Calculations on SnSi3 (Pmn2_1) with PBEsol yield a volume of 23.2 Å³/atom.

Calculations on rutile vanadium(IV) oxide (P4_2/mnm) (P = 10 GPa) with LDA yield a volume of 9.1 Å³/atom. Experiment gives VO2 (P42/mnm) at ambient pressure a volume of 9.77 Å³/atom (diffraction).

Calculations on Ca3Ag2Zn2P4 (P-3m1) with r²SCAN+SOC yield a volume of 20.2 Å³/atom.

Calculations on CaHgF4 (P4/mmm) with PBEsol yield a volume of 13.8 Å³/atom.

With PBEsol, we obtain for Ge4Sn2S4TeSe (Cm) a volume of 22.4 Å³/atom.

With r2SCAN, we obtain for CsSrInBr6 (P312) a volume of 43.2 Å³/atom.

With HSE12s+SOC, we obtain for ZrReSn2S8 (C2/m) a volume of 22.9 Å³/atom.

Calculations on FeNi3Al4 (P4/mmm) (ε_biax = +1.2% in the (100) plane) with SCAN+rVV10 yield a volume of 11.6 Å³/atom.

Calculations on MgZn3O4 (Cmmm) with PBEsol yield a volume of 9.7 Å³/atom.

With optB88-vdW, we obtain for strontium diiodide (R-3m) a volume of 45.7 Å³/atom. Experiment gives SrI2 (Pbca) a volume of 41.18 Å³/atom (diffraction).

Calculations on ilmenite-type calcium metastannate with LDA yield a volume of 13.0 Å³/atom. When it is measured, the volume is 13.29 Å³/atom (diffraction).

With r2SCAN, we obtain for CdZnS2 (P3m1) (ε_biax = +2% in the (0001) plane) a volume of 23.0 Å³/atom.

With r2SCAN, we obtain for CaPt3Al2 (P6/mmm) a volume of 17.6 Å³/atom.

Calculations on Ag2ZnSnS4 (I-42m) with TM yield a volume of 22.5 Å³/atom.

With HISS, we obtain for CaAg4P2 (Cmmm) (P = 10 GPa) a volume of 16.8 Å³/atom.

With r²SCAN+rVV10, we obtain for Ti4GaB2S (P-6m2) a volume of 13.9 Å³/atom.

With PET-OMat-S (machine-learned potential), we obtain for HgCd3O4 (Pmmm) (-1.5% uniaxial deformation along [010]) a volume of 14.0 Å³/atom.

Calculations on 4H-zinc monosulfide (-0.5% uniaxial deformation along [0001]) with HSE06 yield a volume of 20.0 Å³/atom. In experiments on unstrained ZnS (4-layer polytype, P63mc), the volume is 19.81 Å³/atom (diffraction).

With optPBE-vdW, we obtain for Y2GaSb4 (P-4m2) a volume of 28.1 Å³/atom.

With SCAN, we obtain for B2 PdCu (Pm-3m) (P = 16 GPa) a volume of 12.2 Å³/atom. Measurements on PdCu (Pm-3m) at ambient pressure find a volume of 13.34 Å³/atom (diffraction).

With PBEsol, we obtain for Ti4Fe (I4/m) (P = 12 GPa) a volume of 13.8 Å³/atom.

Calculations on Cd2HgZn2S5 (R3m) with r2SCAN yield a volume of 23.1 Å³/atom.

Calculations on Ca2Ir3As (R-3m) with r2SCAN yield a volume of 17.7 Å³/atom.

Calculations on CdV4GaC2 (P-6m2) with PBEsol yield a volume of 12.2 Å³/atom.